NaV2O4 (#15)
functional: r2SCAN+D3
cell parameter a: 11.597 Å
b-axis lattice constant: 5.743 Å
lattice parameter c: 5.044 Å
lattice angle β: 107.52 deg

CsCl-type HfCo
functional: AM05
spin magnetic moment of Hf: 0.00 μ_B
spin magnetic moment of Co: 0.00 μ_B

K2NiF4-type strontium orthotitanate
functional: r2SCAN+D3
formation energy per atom: -3.4 eV per atom
observed: formation enthalpy -2287.4 kJ/mol (298 K)

erbium chloride (#12)
functional: r2SCANh
remark: 4f levels left out
theoretical direct band gap: 6.34 eV

spinel CuRh2S4 (Fd-3m)
functional: rVV10
cell parameter a: 9.946 Å
observed: a = 9.79 Å (cubic spinel, ceramic, X-ray diffraction)

A15 Cr3Ga
functional: optB86b-vdW
net magnetic moment μ: 0.0 μB per atom

barium yttrium tantalate (#225)
functional: r2SCAN0
electronic dielectric constant: 3.87

Ag2GeS3 (Cmc21)
functional: HSEsol
theoretical band gap: 1.6 eV
observed: band gap 1.98 eV (optical absorption edge)